First-principles data

## anti-CdI2-type dititanium oxide, uniaxial strain ∥ [1-100]: +2%
SevenNet-l3i5 (machine-learned potential) results
remark: without LO-TO splitting
highest zone-center phonon frequency: 378 cm⁻¹

## BeCu2Cl4 (I-42m), at p = 16 GPa
BEEF-vdW results
volume: 15.8 Å³ per atom

## BaYSe2F (P4/mmm)
QSGW results
theoretical smallest direct gap: 3.663 eV

## PtSb2 (platinum diantimonide) (Fm-3m)
HSE06 hybrid DFT results
volume: 23.7 Å³ per atom
measured: PtSb2 (Pa-3): volume 22.28 Å³/atom (diffraction)

## W3Te (Pm-3n)
r2SCAN meta-GGA results
formation energy: 0.87 eV per atom

## Ti3Bi (Pm-3n)
r2SCAN+rVV10 results
theoretical band gap: 0.00 eV
measured: Ti3Bi (phase not stated): band gap 0 eV (a metal, no gap)

## CaAu3Al2 (P6/mmm)
GGA-PBEsol results
volume: 19.1 Å³ per atom

## SiC (silicon carbide) (P-4m2)
optPBE-vdW results
volume: 10.8 Å³ per atom
measured: SiC (R3m): volume 10.33 Å³/atom (diffraction)